DFT (r2SCAN) run on InF3 (R-3c), -3% biaxial strain in the (0001) plane, other dimensions held finished: me* = 0.49 m0
r²SCAN+D3(BJ) run on C18H12N2Te2 (C2) finished: me* = 1.11 m0
DFT (PBEsol) run on In2Si2O7 (P21/m) finished: me* = 0.32 m0
DFT (r2SCAN) run on LaSH (P-6m2), at 9 GPa finished: me* = 0.38 m0
rev-vdW-DF2 run on bismuthinite (Bi2S3) (Pnma), -3% uniaxial strain along [001], other dimensions held finished: me* = 0.44 m0; vs experiment: Bi2S3 (Pnma): electron mass = 0.76 m_e (polycrystal, 3.4e+19 carriers per cm³, 295 K)
MS1 run on SnIn2SrO6 (R-3) finished: me* = 0.34 m0
DFT-LDA run on C4H8N2O2Se (P-1), +1.5% uniaxial strain along [010] (remark: doubtful) finished: me* = 3.52 m0
DFT (r2SCAN) run on KScSeTe (R3m) finished: me* = 0.69 m0
DFT-LDA run on MnNaKH6 (P42/mmc) finished: me* = 1.59 m0
DFT (r2SCAN) run on Ca3PbSe4 (Imma) finished: me* = 0.22 m0
DFT-LDA run on MgAgAs-type PtTiGe, +0.75% uniaxial strain along [110] (remark: doubtful) finished: me* = 0.51 m0
PBEsol+SOC run on CrLiRb2H6 (P-3m1) finished: me* = 1.44 m0